{"compound": "rock-salt PbSe", "space_group": "Fm-3m", "system": "(001) surface, 9.3 Å film", "method": "DFT (PBEsol)", "ionization potential [eV]": 4.46}
{"compound": "Bi3SbTe6", "space_group": "Pm", "system": "sheet, 2 layers", "method": "HSE06@PBE", "ionization potential [eV]": 4.97}
{"compound": "ordered Bi2S1.5Te1.5", "space_group": "Cm", "system": "isolated sheet, 1 ML", "method": "HSEsol", "remark": "doubtful", "ionization potential [eV]": 5.79}
{"compound": "Bi2S3", "system": "sheet", "method": "r2SCAN meta-GGA", "ionization potential [eV]": 6.70}
{"compound": "Sn2ZnO3", "space_group": "P21/m", "system": "isolated sheet, thickness of 2 layers", "method": "PBE+D3", "ionization potential [eV]": 4.23}
{"compound": "zinc-blende AlAs", "space_group": "F-43m", "system": "(110) surface, 16.2 Å film", "method": "DFT (PBE)", "ionization potential [eV]": 5.32, "measured": "AlAs (F-43m): ionisation energy = 6 eV"}
{"compound": "3R-MoS2", "space_group": "R3m", "system": "isolated sheet, thickness of 2 layers", "method": "DFT-LDA", "remark": "doubtful", "ionization potential [eV]": 5.33, "measured": "MoS2 (2H monolayer, P63/mmc): ionisation energy = 6.02 eV (monolayer, UPS)"}
{"compound": "ordered GeSb2S1.5Te2.5", "space_group": "Pm", "system": "isolated sheet, 1 ML", "method": "PW91", "remark": "doubtful", "ionization potential [eV]": 5.31}
{"compound": "SrAl2Si2(11-20) surface", "space_group": "P-3m1", "system": "d_slab = 4.2 Å", "method": "DFT (PBE)", "ionization potential [eV]": 4.06}
{"compound": "ordered Ge0.4Si0.6(001) surface", "space_group": "C2/m", "system": "5.3-Å-thick slab passivated with hydrogen", "method": "HSE06@PBE", "ionization potential [eV]": 5.93}
{"compound": "SnS2", "system": "isolated sheet", "method": "HSE06 hybrid DFT", "ionization potential [eV]": 7.43}
{"compound": "Sn2Ge4Se3Te3(010) surface", "space_group": "Cm", "system": "d_slab = 6.3 Å", "method": "HSE06@PBE", "ionization potential [eV]": 4.94}
{"compound": "ordered Sr0.5Ca0.5Zn2P2(010) surface", "space_group": "C2/m", "system": "d_slab = 6.0 Å", "method": "HSE06@PBE", "ionization potential [eV]": 4.54}
{"compound": "cubic PbF2(111) surface", "system": "d_slab = 13.8 Å", "method": "DFT (PBE)", "ionization potential [eV]": 6.69}
{"compound": "GeSiCSn(11-20) surface", "space_group": "R3m", "system": "d_slab = 7.5 Å", "method": "BLYP", "ionization potential [eV]": 4.12}
{"compound": "InBr", "space_group": "Cmcm", "system": "(010) surface, 12.1 Å film", "method": "DFT (PBE)", "ionization potential [eV]": 4.73}